crystal, symmetry, system, experiment, functional, remark, result
zincblende gallium(III) antimonide, -, ε_biax = -1% in the (001) plane, "unstrained GaSb (F-43m): band gap 0.8 eV (80 K, optical absorption edge)", M06-SX, -, calculated band gap 1.1 eV
NbV2S6, R-3, -, -, rVV10, without LO-TO splitting, top optical phonon 379 cm⁻¹
CrB-type vanadium monoboride, -, ε_biax = +1.2% in the (100) plane, "unstrained VB (Cmcm): band gap 0 eV (metallic, no gap)", optB88-vdW, -, calculated band gap 0.0 eV
MgZrCuAg, F4̄3m, -, -, EAM (force field), -, lowest optical phonon at the zone centre (negative if imaginary) 141.2 cm⁻¹
NaLi₂BiBr₆, R3̄, "+2.25% biaxial strain in (0001), no Poisson relaxation", -, PET-MAD-S 1.6+D3(BJ) (machine-learned potential), -, "energy relative to the unstrained cell 4.193 meV/atom; mean in-plane stress, positive in tension 1.010 GPa"
MgScNS, P4/mmm, -, -, RPA@r2SCAN, -, energy of formation -1.6 eV per atom
BeMg₂O₃, Imm2, -, -, hybrid DFT (HSE06), -, mean electron mass 0.39 electron masses
Ba₃CaFeRuO₉, P3m1, -, -, PBEsol+DMFT, -, largest lasting moment of a d shell in the paramagnet 2.932 μB; largest instantaneous moment of a d shell 3.185 μB
CoPtNi₂, P4/mmm, -, -, PBEsol+DMFT, -, largest lasting moment of a d shell in the paramagnet 1.485 μB; largest instantaneous moment of a d shell 1.850 μB; mass enhancement of the quasiparticles 2.971
SrSn₄Se₅, Immm, -, -, DFT (r2SCAN), -, lattice constant a 4.304 Å; lattice constant b 6.077 Å; lattice constant c 21.55 Å; density 5.642 g/cm³; mean distance to the nearest neighbour 3.017 Å; mean distance from Se to its 6 nearest neighbours 3.043 Å
Ti4MoWAl6, C2/m, +1.6% uniaxial strain along [010], -, DFT (PBEsol), -, volume 15 Å³ per atom
Ba₃Te, C2/m, -, -, DFT (PBEsol), -, volume 54 Å³ per atom
Y₂ScInN₄, Cmmm, at p = 4 GPa, -, vdW-DF, -, calculated smallest direct gap 0.939 eV
BaZnAgSnGe, Imm2, -, -, DFT (r2SCAN), -, volume 24 Å³ per atom
Ca₃PbS₄, P4/mmm, at p = 2 GPa, -, DFT (r2SCAN), -, change in volume -3.052 %
aluminium orthophosphate, P2₁, ε_biax = +1.2% in the (001) plane, unstrained AlPO4 (phase not stated): optical gap 8.1 eV, SOGGA, -, calculated band gap 5.5 eV
SnS2, Pnnm, on the lattice of PbS2, unstrained SnS2 (P-3m1): band gap 2.31 eV, HISS, -, calculated band gap 0.9 eV
PtBiTe, Pmn2₁, "ε_[001] = +2.4%, uniaxial", "unstrained PtBiTe (maslovite, Pa-3): density 11.81 g/cm³ (calculated from X-ray cell)", DFT (r2SCAN), -, lattice constant a 4.235 Å; lattice constant b 5.495 Å; lattice constant c 6.865 Å; density 11.05 g/cm³; mean distance to the nearest neighbour 2.768 Å; shortest distance from Pt to its first shell of neighbours 2.758 Å
ZnCd2, Fm-3m, -, -, mBEEF, doubtful, density of states within about 0.2 eV of the Fermi level 0.344 states/eV per atom; mean Fermi velocity 13.06 10⁵ m/s
NaYSSe, R3m, -, -, DFT (PBEsol), -, lowest optical phonon at the zone centre (negative if imaginary) 124.1 cm⁻¹; mean electronic relative permittivity 5.841; long-wavelength refractive index (mean over directions) 2.417; birefringence (extraordinary less ordinary index) -0.346
V₂W₃C₅, Amm2, -, -, DFT (r2SCAN), -, energy of formation -0.2 eV per atom
CrB, Cmcm, +0.75% shear strain between [001] and [010], -, hybrid DFT (HSE06), without LO-TO splitting, top optical phonon 845 cm⁻¹
Pd2NiGa, P4/mmm, -, -, DFT (r2SCAN), -, lowest optical phonon at the zone centre (negative if imaginary) 104.4 cm⁻¹
ordered Sn₀.₂₅Ge₀.₆₂₅Si₀.₁₂₅, P3m1, "+3% strain along [0001], no Poisson relaxation", -, PET-OMat-S (machine-learned potential), -, lowest optical phonon at the zone centre (negative if imaginary) 39.94 cm⁻¹
elemental phosphorus, P2/m, "ε_[010] = -0.5%, uniaxial", -, r2SCAN+D3(BJ), -, longest distance from P to its first shell of neighbours 2.249 Å; mean transverse strain 0.199 %
HfNiCuIn, F4̄3m, ε_biax = -2% in the (001) plane, -, optB86b-vdW, -, volume 15 Å³ per atom
PbTe, P63/mmc, -2.4% biaxial strain in the (11-20) plane, "unstrained PbTe (rock-salt, Fm-3m): band gap 0.3 eV", DFT (PBEsol), -, calculated band gap 0.0 eV
LiCdAs, P6₃mc, -, -, DFT (PBEsol), -, volume 20 Å³ per atom
InGaAl2N4, Amm2, -, -, DD-RSH-CAM, -, calculated band gap 3.4 eV
Li₂RbPSe₃S, Cm, -, -, DFT (PBEsol), -, calculated band gap 1.5 eV
Na₂ZrAs₂, P3̄m1, -, -, M06-SX, -, calculated smallest direct gap 1.000 eV
ordered Hf₀.₅Ti₀.₅N, Pmma, with the lattice vectors of HfMoN₂, -, r2SCAN+SOC, -, density of states within about 0.2 eV of the Fermi level 0.421 states/eV per atom